First-principles data

Task: estimate the PET-OMat-S (machine-learned potential) result for Ge2 Ni2 Pd1 Pt1 (P4mm, No. 99) (1/1 superlattice).
Answer: volume 14 Å³ per atom

Task: estimate the SevenNet-0 (machine-learned potential) result for Ca1 Pb2 Se3 (Immm, No. 71).
Answer: volume 29 Å³ per atom

Q: What does PET-OMat-S (machine-learned potential) give for Cd2 Cs2 La1 S6 Sc1 (Amm2, No. 38) (2/2 superlattice)?
A: The volume is 30 Å³ per atom.

Task: estimate the DFT (PBEsol) result for CrRu2Zn2 (I4/mmm).
Answer: volume 13 Å³ per atom

Q: What does DFT (PBEsol) give for SrCaPd2Ga (P2) (2 + 2 superlattice)?
A: The volume is 22 Å³ per atom.

Q: What does PET-OMat-S (machine-learned potential) give for N1 Ti1?
A: The volume is 10 Å³ per atom.
As measured, it has a volume of 9.49 Å³/atom (diffraction).

Task: estimate the HSE06 hybrid DFT result for Pd6CuAuIn2 (P-1) (2 + 2 superlattice).
Answer: volume 16 Å³ per atom

Task: estimate the DFT (PBEsol) result for hexagonal MoP.
Answer: volume 14 Å³ per atom
Experimentally, it has a volume of 14.35 Å³/atom (diffraction).